{"compound": "WO2Cl", "space_group": "P4/mmm, #123", "system": "(001) in-plane biaxial strain of +1.6%", "method": "LDA", "remark": "doubtful: the k-mesh, or the interpolation on it, may be too coarse", "lattice constant c [Å]": 4.743, "shortest distance from Cl to its first shell of neighbours [Å]": 2.371, "longest distance from Cl to its first shell of neighbours [Å]": 2.371, "strain normal to the (001) plane [%]": -0.533}
{"compound": "NiAgCo", "space_group": "P3m1, #156", "system": "-1.5% strain applied along the [0001] axis", "method": "r2SCAN", "remark": "doubtful", "net magnetic moment [μB per atom]": 0.00}
{"compound": "Hf3CaBa2O9", "space_group": "P-3m1, #164", "method": "HSE06", "calculated smallest direct gap [eV]": 5.437}
{"compound": "Ti2W2AlC3", "space_group": "P3m1", "system": "-1% uniaxial strain along [0001]", "method": "r2SCAN", "mean transverse strain [%]": 0.223}
{"compound": "HfSnSSe3", "space_group": "P3m1", "system": "-1% biaxial strain in the (0001) plane", "method": "r2SCAN+D3(BJ)", "mean electron effective mass [electron masses]": 0.39}
{"compound": "strontium oxide", "space_group": "P6_3/mmc, #194", "method": "B3PW91", "calculated band gap [eV]": 4.86, "experiment": "SrO (Fm-3m): band gap 5.8 eV"}
{"compound": "TiHfSr2O6", "space_group": "Pmm2, #25", "system": "(010) in-plane biaxial strain of +1.5%", "method": "r2SCAN", "lattice constant a [Å]": 4.086, "lattice constant b [Å]": 7.904, "lattice constant c [Å]": 4.118, "density [g/cm³]": 6.212, "mean distance to the nearest neighbour [Å]": 2.103, "shortest distance from Ti to its first shell of neighbours [Å]": 1.834}
{"compound": "GeBi2Sb2S7", "space_group": "P-3m1, #164", "method": "rev-vdW-DF2", "density [g/cm³]": 5.462, "mean distance to the nearest neighbour [Å]": 2.737, "lattice constant a [Å]": 3.948, "lattice constant c [Å]": 21.59, "mean distance from the S site to its first shell of neighbours [Å]": 2.806}
{"compound": "In2SeS", "system": "sheet", "method": "LDA", "calculated smallest direct gap [eV]": 1.946}
{"compound": "Ba2ZrTiO6", "space_group": "P4/mmm", "system": "+3% uniaxial strain along [110]", "method": "PBE0", "calculated band gap [eV]": 3.90, "experiment": "unstrained Ba2ZrTiO6 (alloy, Pm-3m): band gap 3.3 eV (diffuse reflectance)"}
{"compound": "PbCl2-type barium chloride", "system": "(100) in-plane biaxial strain of -0.75%", "method": "PBEsol", "remark": "without LO-TO splitting", "highest zone-center phonon frequency [cm⁻¹]": 208}
{"compound": "AlGaN2", "space_group": "P3m1, #156", "method": "PBE+D3", "volume [Å³ per atom]": 11.1}